DFT results

| Formula | Symmetry | Case | Functional | Result | lab value |
|---|---|---|---|---|---|
| Al$_4$Zr$_2$C$_5$ | No. 166 | neutral Al-on-Zr antisite, 44-atom host supercell, chemical potentials taken from the elemental phases | GGA-PBEsol | E$_{form}$ 3.6 eV | - |
| Hf5CN4 | R-3m | neutral Hf vacancy (site 3 of 3), 30-atom cell | GGA-PBE | DOS within ~0.4 eV of E$_F$ 0.240 states/eV per atom | - |
| InAl3As3P | Cm | - | PET-OMAD-S (machine-learned potential) | volume 23 Å³ per atom | - |
| ordered Sr$_{0.25}$Ca$_{0.75}$Mg$_2$ | No. 156 | - | GGA-PBE | calculated density 1.916 g cm⁻³; mean NN distance 3.284 Å; lattice parameter a 6.303 Å; c 10.13 Å; average distance from Ca to its 16 nearest neighbors 3.709 Å; average distance from Sr to its 16 nearest neighbors 3.731 Å | - |
| NbSiC$_2$ | No. 186 | (10$\bar{1}$0) slab, film 8.2 angstroms in thickness | PET-MAD-S 1.6 (machine-learned potential) | γ$_{surf}$ 1.8 J/m^2 | - |
| ordered Sn$_{0.5}$Ge$_{0.5}$ | No. 166 | (11$\bar{2}$0) slab, H-terminated 8.5 Å slab | BLYP | EA 3.7 eV | - |
| MgCdHgTe3 | Imm2 | (010) surface, 9.2 Å film | r²SCAN | γ$_{surf}$ 0.3 J/m^2 | - |
| HfCoNiSi$_2$ | No. 119 | - | RPBE | DOS within ~0.2 eV of E$_F$ 0.564 states/eV per atom; DOS spin polarization near E$_F$ 2.66 %; max. atomic spin moment m$_s$ 0.550 Bohr magnetons | - |
| germanium dioxide | - | film with its surfaces parallel to the (0001) planes, ~10 Å thick, outermost O replaced by S | LDA | ionisation energy 5.5 eV | - |
| ordered Sn$_{0.25}$Si$_{0.75}$ | No. 12 | (100) slab, H-terminated 13.2 Å slab | GGA-PBEsol | ionisation energy 4.6 eV | - |
| GaAl$_5$P$_4$Sb$_2$ | No. 1 | - | HSE | theoretical largest energy gap near the Fermi level 1.085 eV; theoretical E$_{LUMO}$ − E$_{HOMO}$ 1.085 eV | - |
| Ti2TaN3 | P-3m1 | neutral Ta vacancy, 48-atom cell | GGA-PBEsol | mean radial shift ⟨Δr⟩ of the defect's first neighbours (negative if inward) 0.014 Å; largest host-atom relaxation distance 0.113 Å | - |
| ordered WS$_{0.5}$Se$_{1.5}$ | No. 12 | - | GLLB-SC | m$_h$* (harmonic average over directions) 0.872 mₑ | - |
| LiBC | P63/mmc | - | GGA-PBE | lattice parameter a 2.746 Å; c 7.024 Å; calculated density 2.154 g cm⁻³; mean NN distance 1.846 Å; shortest interatomic distance d$_{min}$ 1.586 Å | a = 2.75, c = 7.054 Å (Rietveld refinement of powder diffraction) |
| Ta2NbSi6 | C222 | (001) surface, 19.7 Å film | r²SCAN | DOS within ~0.2 eV of E$_F$ 0.523 states/eV per atom | - |
| zirconium silicon telluride | No. 129 | ultrathin sheet, 2L | r2SCAN+rVV10 | cleavage energy E$_{cl}$ 0.4 J/m^2 | - |